First-principles data

PET-OMat-S (machine-learned potential) gives As1 Ga4 P2 Sb1 [P3m1] (under uniaxial strain of -1% in the [1-100] direction) a V/N of 24 Å³/atom.

DFT (PBEsol) gives Bi4 Ir4 S3 Se1 [R3] a speed of sound (longitudinal, polycrystalline) of 4.426 km s⁻¹, a polycrystalline transverse sound velocity of 2.478 km s⁻¹ and a θD from elastic constants of 304.4 K.

BEEF-vdW gives Ba5SrZn2 [I4/mmm] a ΔHf of -0.1 eV per atom.

DFT (PBEsol) gives B2 Br1 Ca4 Cl1 O6 [P3m1] a ΔHf of -2.8 eV per atom.

r²SCAN+rVV10 gives Mo2 Nb2 Se5 Te3 [P3m1] an average DOS within approximately ±0.4 eV of the Fermi level of 0.265 states/eV per atom, a spin polarization near the Fermi level of -15.16 % and a largest local spin magnetic moment μ_spin of 0.555 μB.

DFT (PBEsol) gives Ba1 Nb2 O8 Ti1 [P-3m1] a G_Hill of 26.87 GPa, a modulus of elasticity (Hill average) of 71.53 GPa, a C11 of 131.4 GPa, a C12 of 77.44 GPa and a C13 of 35.41 GPa.

HSE06 hybrid DFT gives Ca2 Cd1 Se2 Te4 Zn3 [C2] a theoretical direct band gap of 1.902 eV.

DFT (PBEsol) predicts that Ge2 O7 Y2 [C2/m] ((001) in-plane biaxial strain of +2%) has a V/N of 14 Å³/atom. When unstrained Ge2 O7 Y2 (P43212) is measured, the volume is 13.01 Å³/atom (295 K, diffraction).

DFT (PBEsol) gives LaZnGa2 [R-3m] a frequency of the lowest Γ-point optical mode (negative values denote imaginary frequencies) of 78.57 cm-1, an e-ph resistivity at 300 K (I ∥ ab) of 25.66 μΩ·cm, a phonon contribution to the c-axis resistivity at 300 K of 31.57 μΩ·cm, an e-ph coupling constant of 0.388 and an electron mean free path (EMFP) at 300 K of 7.690 nm.

HSE06 hybrid DFT predicts that Ti3Ir [Fm-3m] (remark: doubtful: the cells may be in different spin or electronic states, so their differences needn't come from the stated change) has an average DOS within approximately ±0.2 eV of the Fermi level of 1.184 states/eV per atom and an average Fermi velocity of 3.602 10⁵ m/s.

HSE06 hybrid DFT gives Hf1 Ni1 Si3 Ta1 [Amm2] a V/N of 15 Å³/atom.

r2SCAN meta-GGA predicts that B3 AlAs ((111) in-plane biaxial strain of +0.5%) has a unit cell dimension a of 5.691 Å, a mass density of 3.672 g cm⁻³, a mean nearest-neighbour distance of 2.459 Å, a distance from aluminum to the closest atom in its first coordination shell of 2.459 Å, a longest center-to-vertex distance in the Al coordination polyhedron of 2.466 Å and an out-of-plane strain ε⊥ for the (111) orientation of -0.237 %. When unstrained AlAs (cubic, F-43m) is measured, a = 5.662 Å and the density is 3.76 g/cm³ (300 K).

r²SCANh predicts that Li2BaCaSb2 [P-3m1] has a theoretical band gap of 1.0 eV.

RPA@r²SCAN predicts that CaMg2Al2N4 [Cm] has a ΔHf of -1.2 eV per atom.

DFT-LDA predicts that H4NI [P4/nmm] has a V/N of 12 Å³/atom.

r2SCAN meta-GGA predicts that Ag1 Al1 O2 [P6_3/mmc] (+1.12% shear, axes [11-20] and [0001]) has a theoretical direct band gap of 3.014 eV.

BEEF-vdW gives SrCaSb [I4/mmm] (at 8 GPa) a V/N of 29 Å³/atom.

DFT (PBEsol) predicts that As1 Hg1 I3 Zn2 [Pm] has a V/N of 33 Å³/atom.

r2SCAN meta-GGA predicts that GeO2 [Ima2] (+2% uniaxial strain along [100]) has a static dielectric constant κ of 4. When unstrained GeO2 (P42/mnm) is measured, the static permittivity is 14.5 (single crystal, in the basal plane, infrared reflectance).

r²SCAN+rVV10 predicts that Al1 Au4 Ba2 Ga1 Ge2 [C222] has an average DOS within approximately ±0.4 eV of the Fermi level of 0.426 states/eV per atom and an alloy formation enthalpy from the I-4m2 parent compounds BaAu2GaGe and BaAu2AlGe of -0.877 meV atom⁻¹.

DFT (PBEsol) predicts that Y3 Zn1 [P4/mmm] has a θD from elastic constants of 268.0 K.

DFT (PBEsol) gives Li6NCl3 [P-3m1] a static dielectric constant κ of 10.

DFT (PBEsol) gives B3 N4 Sb1 [P-4m2] an average DOS within approximately ±0.2 eV of the Fermi level of 0.179 states/eV per atom.

DFT (PBEsol) gives Co3 Pd1 Si4 [R3] a frequency of the lowest Γ-point optical mode (negative values denote imaginary frequencies) of 141.0 cm-1, an e-ph resistivity at 300 K (I ∥ ab) of 31.43 μΩ·cm, a phonon contribution to the c-axis resistivity at 300 K of 41.74 μΩ·cm, an e-ph coupling constant of 0.317 and an electron mean free path (EMFP) at 300 K of 5.180 nm.